Computed values

HSE06+D3 run on WSSe (P-6m2, no. 187) finished: length of lattice vector a = 3.202 Å, unit cell dimension c = 12.85 Å, crystallographic density Dx = 8.582 g/cm3, mean nearest-neighbour (NN) spacing = 2.453 Å, shortest S–X distance (X in the first shell) = 2.404 Å, longest S bond length in the first coordination shell = 2.404 Å
r2SCAN meta-GGA run on TiO2-II, biaxial ε∥ = -1.5%, (001) plane finished: length of lattice vector a = 4.478 Å, lattice parameter b = 5.431 Å, unit cell dimension c = 4.956 Å, crystallographic density Dx = 4.402 g/cm3, mean nearest-neighbour (NN) spacing = 1.865 Å, shortest Ti–X distance (X in the first shell) = 1.865 Å [measured: TiO2 (Pbcn): a = 4.531, b = 5.501, c = 4.906 Å (powder, on the paper's own axes); unstrained TiO2 (columbite TiO2-II, Pbcn): density = 4.33 g/cm³]
r2SCAN+D3(BJ) run on orthorhombic CuGeO3 (Pmma, no. 51), biaxial ε∥ = -1%, (001) plane (remark: not the ground state) finished: length of lattice vector a = 8.167 Å, lattice parameter b = 2.908 Å, unit cell dimension c = 4.894 Å, crystallographic density Dx = 5.264 g/cm3, mean nearest-neighbour (NN) spacing = 1.786 Å, shortest Cu–X distance (X in the first shell) = 1.927 Å [measured: CuGeO3 (orthorhombic, paramagnetic undimerized, Pmma): a = 4.796, b = 8.466, c = 2.94 Å (295 K, Pbmm setting, X-ray and neutron powder diffraction, on the paper's own axes); unstrained CuGeO3 (Pmma): density = 5.11 g/cm³]
r2SCAN meta-GGA run on Ni2PtPdGeSi (P4mm, no. 99), uniaxially strained by -2.4% along [110] finished: length of lattice vector a = 3.543 Å, unit cell dimension c = 6.175 Å, crystallographic density Dx = 11.13 g/cm3, mean nearest-neighbour (NN) spacing = 2.347 Å, shortest Pt–X distance (X in the first shell) = 2.477 Å, longest Pt bond length in the first coordination shell = 3.049 Å
r2SCAN meta-GGA run on cubic TaKO3, uniaxially strained by +2% along [111] finished: length of lattice vector a = 4.002 Å, crystallographic density Dx = 6.945 g/cm3, mean nearest-neighbour (NN) spacing = 2.162 Å, shortest Ta–X distance (X in the first shell) = 2.001 Å, longest Ta bond length in the first coordination shell = 2.001 Å, mean transverse strain ε_trans = -0.549 % [measured: unstrained TaKO3 (cubic perovskite, Pm-3m): a = 3.989 Å, density = 7.022 g/cm³ (calculated from crystal structure)]
HSE06 hybrid DFT run on ordered Ga0.6Al0.4P0.4Sb0.6 (R3m, no. 160) finished: length of lattice vector a = 4.149 Å, unit cell dimension c = 51.04 Å, crystallographic density Dx = 4.521 g/cm3, mean nearest-neighbour (NN) spacing = 2.484 Å, shortest P–X distance (X in the first shell) = 2.377 Å, longest P bond length in the first coordination shell = 2.487 Å
r2SCAN meta-GGA run on ZrS (P4/nmm, no. 129), biaxial ε∥ = +2%, (001) plane finished: length of lattice vector a = 3.672 Å, unit cell dimension c = 5.474 Å, crystallographic density Dx = 5.547 g/cm3, mean nearest-neighbour (NN) spacing = 2.655 Å, shortest S–X distance (X in the first shell) = 2.655 Å, longest S bond length in the first coordination shell = 2.819 Å [measured: unstrained ZrS (tetragonal, P4/nmm): a = 3.55, c = 6.31 Å]
r2SCAN meta-GGA run on ordered ZrSiTe0.5Se0.5 (P4mm, no. 99), biaxial ε∥ = -1%, (110) plane finished: length of lattice vector a = 3.619 Å, unit cell dimension c = 9.417 Å, crystallographic density Dx = 5.995 g/cm3, mean nearest-neighbour (NN) spacing = 2.712 Å, shortest Zr–X distance (X in the first shell) = 2.746 Å, longest Zr bond length in the first coordination shell = 2.933 Å
r2SCAN meta-GGA run on ordered Sc0.75In0.25N (I4/mmm, no. 139) finished: length of lattice vector a = 4.547 Å, unit cell dimension c = 9.123 Å, crystallographic density Dx = 5.382 g/cm3, mean nearest-neighbour (NN) spacing = 2.248 Å, shortest Sc–X distance (X in the first shell) = 2.203 Å, longest Sc bond length in the first coordination shell = 2.281 Å
GGA-PBEsol run on GaBNP (P3m1, no. 156), biaxial ε∥ = -3.6%, (0001) plane finished: length of lattice vector a = 3.064 Å, unit cell dimension c = 5.397 Å, crystallographic density Dx = 4.750 g/cm3, mean nearest-neighbour (NN) spacing = 1.744 Å, shortest N–X distance (X in the first shell) = 1.567 Å, longest N bond length in the first coordination shell = 1.567 Å
r2SCAN meta-GGA run on Rb3K3OTe2 (Fmm2) finished: length of lattice vector a = 10.74 Å, lattice parameter b = 11.04 Å, unit cell dimension c = 10.89 Å, crystallographic density Dx = 3.316 g/cm3, mean nearest-neighbour (NN) spacing = 2.838 Å
r2SCAN+D3(BJ) run on Ti2Mo2S5Te3 (P3m1), +1.5% uniaxial strain along [1-100] finished: length of lattice vector a = 3.404 Å, unit cell dimension c = 25.79 Å, crystallographic density Dx = 5.391 g/cm3, mean nearest-neighbour (NN) spacing = 2.494 Å, shortest Mo–X distance (X in the first shell) = 2.426 Å, longest Mo bond length in the first coordination shell = 2.722 Å
r2SCAN meta-GGA run on hexagonal Ga2S3, biaxial ε∥ = +2%, (0001) plane finished: length of lattice vector a = 6.607 Å, unit cell dimension c = 18.02 Å, crystallographic density Dx = 3.447 g/cm3, longest Ga bond length in the first coordination shell = 2.351 Å, strain perpendicular to the (0001) plane = -0.695 % [measured: unstrained Ga2S3 (P61): a = 6.385, c = 18.04 Å (diffraction structure determination); unstrained Ga2S3 (hexagonal): density = 3.7 g/cm³]
r2SCAN+D3(BJ) run on As4Se3 (R-3m) finished: length of lattice vector a = 3.748 Å, unit cell dimension c = 39.37 Å, crystallographic density Dx = 5.581 g/cm3, mean nearest-neighbour (NN) spacing = 2.611 Å, shortest Se–X distance (X in the first shell) = 2.610 Å, longest Se bond length in the first coordination shell = 2.779 Å
r2SCAN meta-GGA run on Al6P2AsSb3 (P3m1), -3% biaxial strain in the (11-20) plane finished: length of lattice vector a = 4.060 Å, unit cell dimension c = 19.86 Å, crystallographic density Dx = 3.792 g/cm3, mean nearest-neighbour (NN) spacing = 2.447 Å, shortest As–X distance (X in the first shell) = 2.426 Å, longest As bond length in the first coordination shell = 2.490 Å
r2SCAN meta-GGA run on CrB-type NbB, biaxial ε∥ = +0.8%, (001) plane finished: length of lattice vector a = 3.325 Å, lattice parameter b = 8.814 Å, unit cell dimension c = 3.154 Å, crystallographic density Dx = 7.454 g/cm3, mean nearest-neighbour (NN) spacing = 2.147 Å, shortest B–X distance (X in the first shell) = 1.876 Å [measured: NbB (Cmcm): a = 3.297, b = 8.722, c = 3.165 Å (on the paper's own axes); unstrained NbB (δ, CrB type, Cmcm): density = 7570 kg/m³]
r2SCAN meta-GGA run on MoTi3Si2 (Fmm2, no. 42), uniaxially strained by +1% along [010] finished: length of lattice vector a = 4.940 Å, lattice parameter b = 8.517 Å, unit cell dimension c = 8.624 Å, crystallographic density Dx = 5.413 g/cm3, mean nearest-neighbour (NN) spacing = 2.554 Å, shortest Ti–X distance (X in the first shell) = 2.599 Å
r2SCAN meta-GGA run on AlGaNP (Pmc21, no. 26), external pressure of 6 GPa finished: length of lattice vector a = 3.458 Å, lattice parameter b = 5.960 Å, unit cell dimension c = 5.613 Å, crystallographic density Dx = 4.068 g/cm3, mean nearest-neighbour (NN) spacing = 2.015 Å, shortest Al–X distance (X in the first shell) = 1.876 Å
GGA-PBEsol run on ordered Ca5Mg0.5Cd0.5 (I4/mmm, no. 139) finished: length of lattice vector a = 5.517 Å, unit cell dimension c = 28.85 Å, crystallographic density Dx = 2.033 g/cm3, mean nearest-neighbour (NN) spacing = 3.579 Å
HSE06 hybrid DFT run on La4Ba2SO7 (R3m, no. 160) finished: length of lattice vector a = 7.548 Å, unit cell dimension c = 18.31 Å, crystallographic density Dx = 5.372 g/cm3, mean nearest-neighbour (NN) spacing = 2.477 Å, shortest La–X distance (X in the first shell) = 2.413 Å, longest La bond length in the first coordination shell = 2.563 Å
r2SCAN+D3(BJ) run on ordered W0.75Mo0.25S1.25Se0.75 (P3m1, no. 156), uniaxially strained by +1.6% along [11-20] finished: length of lattice vector a = 3.220 Å, unit cell dimension c = 25.23 Å, crystallographic density Dx = 7.583 g/cm3, mean nearest-neighbour (NN) spacing = 2.432 Å, shortest Mo–X distance (X in the first shell) = 2.406 Å, longest Mo bond length in the first coordination shell = 2.422 Å
r2SCAN meta-GGA run on ZnTa2N4 (Fd-3m) finished: length of lattice vector a = 8.728 Å, crystallographic density Dx = 9.655 g/cm3, mean nearest-neighbour (NN) spacing = 2.065 Å
r2SCAN meta-GGA run on ZnSrBaP2 (Cmc21, no. 36) finished: length of lattice vector a = 4.295 Å, lattice parameter b = 16.72 Å, unit cell dimension c = 7.505 Å, crystallographic density Dx = 4.342 g/cm3, mean nearest-neighbour (NN) spacing = 2.744 Å
r2SCAN+D3(BJ) run on Sn3S4Se2 (C2/m, no. 12) finished: length of lattice vector a = 13.85 Å, lattice parameter b = 3.716 Å, unit cell dimension c = 8.812 Å, crystallographic density Dx = 4.882 g/cm3, mean nearest-neighbour (NN) spacing = 2.591 Å, lattice angle β of the conventional cell = 105.5 deg
r2SCAN meta-GGA run on CdRb3H5 (I4/mcm, no. 140), biaxial ε∥ = +1.6%, (001) plane finished: length of lattice vector a = 8.086 Å, unit cell dimension c = 12.01 Å, crystallographic density Dx = 3.163 g/cm3, mean nearest-neighbour (NN) spacing = 2.323 Å, shortest Rb–X distance (X in the first shell) = 2.898 Å, longest Rb bond length in the first coordination shell = 3.365 Å
r2SCAN meta-GGA run on ordered AlP0.4As0.6 (I-4m2, no. 119), biaxial ε∥ = +2%, (110) plane finished: length of lattice vector a = 3.962 Å, unit cell dimension c = 28.51 Å, crystallographic density Dx = 3.131 g/cm3, mean nearest-neighbour (NN) spacing = 2.435 Å, shortest Al–X distance (X in the first shell) = 2.407 Å, longest Al bond length in the first coordination shell = 2.464 Å
r2SCAN+D3(BJ) run on MoSTe (R3m, no. 160) finished: length of lattice vector a = 3.350 Å, unit cell dimension c = 19.50 Å, crystallographic density Dx = 6.718 g/cm3, mean nearest-neighbour (NN) spacing = 2.519 Å, shortest Mo–X distance (X in the first shell) = 2.424 Å, longest Mo bond length in the first coordination shell = 2.709 Å
r2SCAN meta-GGA run on GaTa2C MAX phase, biaxial ε∥ = -2.4%, (0001) plane finished: length of lattice vector a = 3.032 Å, unit cell dimension c = 13.86 Å, crystallographic density Dx = 13.35 g/cm3, mean nearest-neighbour (NN) spacing = 2.324 Å, shortest Ta–X distance (X in the first shell) = 2.163 Å, longest Ta bond length in the first coordination shell = 2.163 Å [measured: unstrained GaTa2C (MAX phase, P63/mmc): a = 3.1, c = 13.57 Å; unstrained GaTa2C (P63/mmc): density = 13.05 g/cm³ (theoretical density from lattice parameters)]
r2SCAN meta-GGA run on In4BSb5 (Imm2, no. 44), biaxial ε∥ = -0.5%, (001) plane finished: length of lattice vector a = 4.404 Å, lattice parameter b = 22.21 Å, unit cell dimension c = 6.355 Å, crystallographic density Dx = 5.765 g/cm3, mean nearest-neighbour (NN) spacing = 2.617 Å, shortest In–X distance (X in the first shell) = 2.789 Å
GGA-PBEsol run on SnPbBa2Se3S (Pm, no. 6), uniaxially strained by +1% along [001] finished: length of lattice vector a = 7.611 Å, lattice parameter b = 4.403 Å, unit cell dimension c = 7.802 Å, crystallographic density Dx = 5.867 g/cm3, mean nearest-neighbour (NN) spacing = 2.981 Å, shortest Se–X distance (X in the first shell) = 2.860 Å
HSE06 hybrid DFT run on Cd3HgTe4 (Pmm2) finished: length of lattice vector a = 4.642 Å, lattice parameter b = 9.280 Å, unit cell dimension c = 6.562 Å, crystallographic density Dx = 6.157 g/cm3, mean nearest-neighbour (NN) spacing = 2.841 Å
r2SCAN meta-GGA run on TlKRb2I4 (P2/m, no. 10), uniaxially strained by -1.2% along [100] finished: length of lattice vector a = 8.756 Å, lattice parameter b = 5.131 Å, unit cell dimension c = 8.922 Å, crystallographic density Dx = 4.053 g/cm3, mean nearest-neighbour (NN) spacing = 3.582 Å, shortest Tl–X distance (X in the first shell) = 3.554 Å